Computed values

Ca$_7$PtSn$_4$Se$_{16}$ [P$\bar{1}$] by HSEsol → formation energy -1.26 eV per atom
Na2TiP2 [Ibam] by r²SCAN → mean electron effective mass 1.69 electron masses
RbCuThTe$_3$ [Cmcm], (010) face, against: InP by band alignment (HSE06, as a correction to r2SCAN+rVV10) → barrier for electrons from InP by HSE06 at the most stable face 2.40 eV, barrier for holes from InP by HSE06 at the most stable face -2.14 eV, limiting barrier from InP by HSE06 -2.14 eV
TlAg4Se3 [P4/mmm] by r²SCAN → volume 23.7 Å³ per atom
Lu$_2$MoO$_6$ [C2/c], gap: HSE06, wavelength: 589, thickness: 500 by r2SCAN with independent particles and HSE06's gap, at long wavelengths → long-wave refractive index by independent particles 2.17, long-wave birefringence by independent particles 0.111
NbW$_3$Mo$_2$ [Imma] by r²SCAN → formation energy -0.06 eV per atom
ScAl [Cmcm] by r²SCAN → mean energy of a set of vacancies 1.88 eV
Cd2GeSe4 [I-4] by r2SCAN+rVV10 → calculated band gap 1.42 eV
tetragonal erbium orthophosphate by HSE (remark: 4f levels left out) → calculated band gap 8.09 eV
RhSi29N40 [Pm] by r²SCAN → volume 10.5 Å³ per atom
Li$_3$Ni$_5$O$_{10}$ [P1] by r2SCAN+U → volume 9.2 Å³ per atom
Zn$_2$Sn$_2$SbP$_3$ [C2], interstitial Na atom by the study of a defect (r2SCAN+rVV10, against HSE06's band edges) → defect's formation energy in mid-gap, under the growth that favours it 1.18 eV, interstitial's formation energy in mid-gap, from its element 0.24 eV
GdNi$_2$Ge$_2$ [I4/mmm], (116) face by r²SCAN → work function 4.00 eV
AlSbO$_3$ [R3m] by LDA → volume 10.9 Å³ per atom
m-lanthanum niobate by r2SCAN+U → calculated least direct gap 4.40 eV [measured: band gap = 4.35 eV (monoclinic fergusonite, powder, UV-vis diffuse reflectance)]
ScCu$_4$Sn [F$\bar{4}$3m] by GGA-PBEsol → formation energy -0.23 eV per atom
(210)-oriented Ta4ZnB surface [P4/mcc] by r²SCAN → surface energy 2.93 J/m²
rhombohedral lanthanum tungsten nitride by a fit to the RPA's screening (on r2SCAN's bands) → inverse range of the screening 1.46 Å⁻¹
La5RuTe4 [I4/m] by r2SCAN+rVV10 → bulk modulus 53 GPa
PuAgIn [P$\bar{6}$m2] by r²SCAN (remark: the magnetic order is undecided) → net magnetic moment 0.00 μB per atom
Hf$_4$SnC$_3$ [P6$_3$/mmc], (10$\bar{1}$0) face by r2SCAN+rVV10 → surface energy 2.36 J/m²
CsTi$_4$S$_8$ [R$\bar{3}$m] by r²SCAN → density 2.72 g/cm³, energy above competing phases -8 meV/atom, cohesive energy 4.93 eV/atom, states at Fermi level 0.42 per eV per atom
ordered ZnTe$_{0.5}$Se$_{0.5}$ [R3m] by r2SCAN+rVV10 → formation energy -0.65 eV per atom
Zr$_2$Ni$_3$Ge$_4$ [Cmce] by GGA-PBEsol → bulk modulus 165 GPa